- orthorhombic KNaCaCl$_{4}$ [Imma]: r2SCAN+rVV10 atomic volume 30 Å³ per atom
- tetragonal Ba$_{2}$ZnN$_{2}$ [I4/mmm]: r²SCAN modulus of rigidity 25 GPa, Young's modulus 65 GPa
- trigonal MoKrI$_{3}$ [P$\bar{3}$1m]: r2SCAN+rVV10 calculated smallest direct gap 2.12 eV
- hexagonal Tb$_{3}$Hf$_{2}$B$_{10}$ [P6/mmm]: PBE ΔH$_{f}$ -0.7 eV per atom
- LiO3 [P42nm]: r²SCAN total magnetic moment per atom 0.0 μ_B/atom
- delafossite CuAlO2 [R-3m]: PBE bulk elastic modulus 168 GPa [expt.: bulk modulus = 200 GPa (high-pressure X-ray diffraction)]
- AuGaO2 [I41/a]: HSE06 calculated smallest direct gap 0.85 eV
- Rb2Pb2S3 [I213]: r2SCAN+rVV10 ΔH$_{f}$ -0.9 eV per atom